Calculated properties

Task: estimate the DFT-PBE result for the neutral V_Al defect (next to 8 Al, 3 Nb and 1 Ti) in Al₆NbTi [C2/m] (24 atoms per supercell).
Answer: DOS near EF (about ±0.4 eV) 0.515 states/eV per atom

Task: estimate the DFT-r2SCAN result for AlB2-type YB2 [P6/mmm].
Answer: DOS near EF (about ±0.4 eV) 0.284 states/eV per atom

Q: What does PET-OMat-S+D3(BJ) (machine-learned potential) give for SiS2 [Pa-3]?
A: The V/N is 15.3 Å³/atom.
When SiS2 (I-42d) is measured, the volume is 21.34 Å³/atom (diffraction).

Q: What does PBE+D3(BJ) give for a 2D form of BiSbSe₃ [R3m] (1L)?
A: The formation enthalpy is -0.26 eV per atom.

Task: estimate the rSCAN result for CuZnPd₂Ir₄B₄ [P1].
Answer: DOS near EF (about ±0.4 eV) 0.305 states/eV per atom

Task: estimate the vdW-DF result for the Al_Mo defect (site 4 of 4) in Mo₂S₂SeTe [P3m1] (site fraction 1/12) (remark: doubtful: it includes the strain energy of another functional's geometry).
Answer: energy of substitution 1.83 eV

Q: What does PBE+D3(BJ) give for Br substituting for Se (site 3 of 4) in NbW2MoSe8 [P-6m2] (1 in 24)?
A: The lattice constant a is 3.312 angstrom, the c is 25.27 angstrom, the average nearest-neighbor distance at the 3-coordinate dopant site is 2.630 angstrom and the atomic volume change ΔΩ/Ω0 is -0.531 %.

Task: estimate the DFT-r2SCAN result for the 3C-GaP(110) surface (film 7.8 angstroms in thickness) (remark: doubtful: it includes the strain energy of another functional's geometry).
Answer: E_surf 0.90 J/m^2
Experiment gives it a surface energy of 0.94 J/m² ((110) face, fracture energy, fracture experiments).

Q: What does SevenNet-0 (machine-learned potential) give for a neutral O interstitial in La3YO6 [P3m1] (30-atom cell, from the pure elements)?
A: The formation enthalpy is 0.29 eV.

Q: What does DFT (LDA) give for the (11-20) surface of InAl2N2As [P3m1] (7.0 Å film) (remark: doubtful: it includes the strain energy of another functional's geometry)?
A: The E_surf is 0.85 J/m^2.

Task: estimate the HSE06@PBE result for Cd₂SeTe [P3m1].
Answer: calculated energy band gap 0.86 eV

Q: What does DFT-PBEsol give for In2Al3PAs4 [Imm2]?
A: The B0 is 68 GPa.

Task: estimate the vdW-DF2 result for the Co_Pd defect in PdSe₂ [Pa3̄] (doped with 25% cobalt).
Answer: DOS near EF (about ±0.4 eV) 0.700 states/eV per atom

Task: estimate the DFT-PBE result for the rutile VO₂(100) surface [P4₂/mnm] (film 11.3 angstroms in thickness).
Answer: DOS near EF (about ±0.2 eV) 0.639 states/eV per atom

Q: What does DFT-PBEsol give for the SrHfSbBi(112̄0) surface [R3m] (film 6.4 angstroms in thickness)?
A: The DOS near EF (about ±0.2 eV) is 0.936 states/eV per atom.

Task: estimate the DFT-PBEsol result for the WZ AlAs(101̄0) surface (film 10.4 angstroms in thickness).
Answer: ⟨dNN⟩ 2.424 angstrom, distance between the top and bottom atomic planes of the slab 8.622 angstrom and smallest interatomic separation 2.361 angstrom